TaW2Si6 (space group Fmmm, orthorhombic), (001)-oriented surface, 13.8 Å slab / DFT-PBE / electronic DOS in a window of about ±0.2 eV centered on the Fermi energy: 0.476 states/eV per atom
Ga3As2Sb (space group Imm2, orthorhombic), (100)-oriented surface, 4.1 Å slab / PBE0@PBE / computed bandgap energy: 2.7 eV
Ga4Te3S, isolated sheet / DFT (r2SCAN) (remark: doubtful) / ionization potential (IP): 5.8 eV
GeSi5N8 (space group I-4, tetragonal), neutral Si monovacancy (site 1 of 2), 28-atom cell, μi = μi(pure element) / RPBE (remark: doubtful: it includes the strain energy of another functional's geometry) / defect formation energy: 9.5 eV
In2GaAl2P5 (space group R3m, rhombohedral), (11-20)-oriented surface, 8.0 Å slab / r2SCAN0+D4 / electron affinity χ: 3.5 eV
Ta (tantalum), (111) slab, approximately 10 Å thick, with Fe on the outermost Ta sites / DFT-PBE (remark: doubtful) / largest atomic spin magnetic moment: 1.665 Bohr magnetons
PtNiGe2 (space group Pmc21, orthorhombic) / PET-OMat-S (machine-learned potential) / V/N: 15 Å³ per atom
rhombohedral tricalcium silicate, Cl on the O site (site 6 of 9), 1 of 15 replaced / DFT-PBEsol / substitution energy: 4.8 eV
In3GaAl4P6As2 (space group Cm) / DFT-PBE / direction-averaged hole mass mh (harmonic mean): 0.230 m_0 / formation energy referenced to the Amm2 phases of Ga2Al2P3As and In2Al2P3As: 7.809 meV/atom
Al (aluminum) (space group R-3m, rhombohedral) / DFT (r2SCAN) / electronic DOS in a window of about ±0.4 eV centered on the Fermi energy: 0.203 states/eV per atom
Mo3S4SeTe (space group Cm, monoclinic), isolated sheet, 3-layer stack / HSEsol (remark: doubtful) / electron affinity χ: 3.7 eV
Cd6SSe5 (space group P3m1, trigonal), neutral Cd monovacancy (site 5 of 6), supercell of 36 atoms / DFT-PBE (remark: doubtful: the moment doesn't fit the electron count, so bands are partly filled on this k-mesh) / total magnetization of the cell: 1.346 Bohr magnetons / largest atomic spin magnetic moment: 0.149 Bohr magnetons
chalcopyrite ZnSnP2 (space group I-42d), (110) surface, 6.0 Å film / vdW-DF-cx / ionization potential (IP): 5.1 eV [expt.: ZnSnP2 (I-42d): ionisation energy 5.2 eV]
wolframite-type manganese molybdate / DFT-PBEsol / lattice parameter along the a axis: 4.649 angstrom / unit cell dimension b: 5.630 angstrom / c-axis lattice parameter: 4.926 angstrom
ferroelectric LiNbO3 (space group R3c) / HSE06@PBE / computed bandgap energy: 5.5 eV [expt.: band gap 4.0 eV (approximate value)]
Ba2ZrPbO6 (space group Fm-3m, cubic), neutral Pb-on-Ba antisite, 40-atom cell, μi = μi(pure element) / MACE-MPA-0+D3(BJ) (machine-learned potential) / defect formation energy: 4.4 eV